Computed values

La2AgCd3 [No. 187], lattice fixed to that of La2AgIn3 by DFT-PBEsol (remark: doubtful) -> c-axis Drude plasma frequency 3.571 eV, c-axis resistivity–mean free path product 13.48 10⁻¹⁶ Ω m²
LaY2Sn [P4mm] by DFT-PBEsol -> c-axis Drude plasma frequency 3.671 eV, ⟨ρλ⟩ (orientational average) 16.18 10⁻¹⁶ Ω m², ρλ figure of merit for basal-plane transport 18.72 10⁻¹⁶ Ω m², c-axis resistivity–mean free path product 12.72 10⁻¹⁶ Ω m², Poisson's ratio (Hill) 0.291, polycrystalline longitudinal sound velocity 3.679 km s⁻¹
Cu2InN [No. 166] by DFT (r2SCAN) (remark: doubtful) -> c-axis Drude plasma frequency 4.586 eV, c-axis resistivity–mean free path product 17.29 10⁻¹⁶ Ω m²
La2Zn3 [P-3m1] by DFT (r2SCAN) (remark: doubtful) -> c-axis Drude plasma frequency 4.019 eV
Lu2CuAl3 [P3m1], on the lattice of Y2CuAl3 by DFT-PBEsol (remark: doubtful) -> c-axis Drude plasma frequency 1.636 eV
ScTiAu2 [No. 123] by DFT (r2SCAN) -> c-axis Drude plasma frequency 5.613 eV, ⟨ρλ⟩ (orientational average) 10.93 10⁻¹⁶ Ω m², ρλ figure of merit for basal-plane transport 11.74 10⁻¹⁶ Ω m², c-axis resistivity–mean free path product 9.613 10⁻¹⁶ Ω m²
Mo4Rh [No. 166] by DFT-PBEsol (remark: doubtful) -> c-axis Drude plasma frequency 5.910 eV
Ti3Ga [No. 139] by DFT (r2SCAN) (remark: doubtful) -> c-axis Drude plasma frequency 2.264 eV, c-axis resistivity–mean free path product 25.91 10⁻¹⁶ Ω m²
delafossite PdCoO2 [No. 166] by DFT (r2SCAN) (remark: doubtful: two programs disagree under PBEsol) -> c-axis Drude plasma frequency 0.266 eV, c-axis resistivity–mean free path product 4624 10⁻¹⁶ Ω m²; vs observed: plasma energy 0.285 eV (single crystal, along c, 295 K, polarized reflectance)
PtNiCuAl3 [No. 99] by DFT (r2SCAN) (remark: doubtful) -> c-axis Drude plasma frequency 5.108 eV
HfPdNi2Ge2 [No. 99], +3% biaxial strain parallel to (001), zero out-of-plane strain by DFT (r2SCAN) (remark: doubtful) -> c-axis Drude plasma frequency 2.719 eV
Ta2CoAl3 [R-3m], at 2.5 GPa by DFT-PBEsol (remark: doubtful) -> c-axis Drude plasma frequency 3.755 eV
Zn2CdAl2 [No. 139] by DFT (r2SCAN) (remark: doubtful) -> c-axis Drude plasma frequency 6.237 eV
ZnSc2In [No. 47] by DFT-PBEsol -> c-axis Drude plasma frequency 2.772 eV, ⟨ρλ⟩ (orientational average) 18.71 10⁻¹⁶ Ω m², ρλ figure of merit for basal-plane transport 18.02 10⁻¹⁶ Ω m², c-axis resistivity–mean free path product 20.25 10⁻¹⁶ Ω m², Poisson's ratio (Hill) 0.274, polycrystalline longitudinal sound velocity 4.874 km s⁻¹
MgYPt2 [No. 123] by DFT (r2SCAN) (remark: doubtful) -> c-axis Drude plasma frequency 3.949 eV
NbZrN [No. 129] by DFT-PBEsol (remark: doubtful) -> c-axis Drude plasma frequency 2.315 eV, c-axis resistivity–mean free path product 36.39 10⁻¹⁶ Ω m²
BaSrPtSi [No. 160] by DFT (r2SCAN) (remark: doubtful: two programs disagree under PBEsol) -> c-axis Drude plasma frequency 0.844 eV, c-axis resistivity–mean free path product 172.1 10⁻¹⁶ Ω m²
MoCuNi2 [No. 139], lattice fixed to that of MoPtNi2 by DFT-PBEsol (remark: doubtful) -> c-axis Drude plasma frequency 2.695 eV
Nb2AsP [No. 160] by DFT-PBEsol (remark: doubtful) -> c-axis Drude plasma frequency 6.218 eV, c-axis resistivity–mean free path product 6.312 10⁻¹⁶ Ω m²
YTaGa [No. 129] by DFT (r2SCAN) (remark: doubtful) -> c-axis Drude plasma frequency 0.764 eV
In3NAsSb [No. 156] by DFT-PBEsol (remark: doubtful) -> c-axis Drude plasma frequency 1.306 eV, c-axis resistivity–mean free path product 130.6 10⁻¹⁶ Ω m²
SrMgZn2 [No. 160] by DFT (r2SCAN) (remark: doubtful) -> c-axis Drude plasma frequency 3.771 eV
SrZrCu2Zn2 [No. 164], lattice fixed to that of SrZrPt2Zn2 by DFT-PBEsol (remark: doubtful) -> c-axis Drude plasma frequency 1.847 eV, c-axis resistivity–mean free path product 51.24 10⁻¹⁶ Ω m²
MgLa2InN [No. 123] by DFT-PBEsol (remark: doubtful) -> c-axis Drude plasma frequency 2.554 eV
YV2Ge2 [No. 139] by DFT (r2SCAN) (remark: doubtful) -> c-axis Drude plasma frequency 1.055 eV
Ru2Al3 [No. 164] by DFT (r2SCAN) (remark: doubtful) -> c-axis Drude plasma frequency 3.159 eV
BaSrCu2Ga2 [No. 164] by DFT-PBEsol (remark: doubtful) -> c-axis Drude plasma frequency 3.494 eV
Ta2AsP [R3m] by DFT-PBEsol (remark: doubtful) -> c-axis Drude plasma frequency 4.196 eV, c-axis resistivity–mean free path product 14.59 10⁻¹⁶ Ω m²
Mg2GeSn [No. 139] by optB86b-vdW (remark: doubtful) -> c-axis Drude plasma frequency 7.560 eV
BaPdNiGa [No. 160] by DFT (r2SCAN) (remark: doubtful) -> c-axis Drude plasma frequency 1.919 eV
WNbMoAl [No. 99], lattice fixed to that of TiNbMoAl by DFT-PBEsol (remark: doubtful) -> c-axis Drude plasma frequency 3.954 eV
MoRu [No. 129] by DFT-PBEsol (remark: doubtful) -> c-axis Drude plasma frequency 4.146 eV, c-axis resistivity–mean free path product 11.20 10⁻¹⁶ Ω m²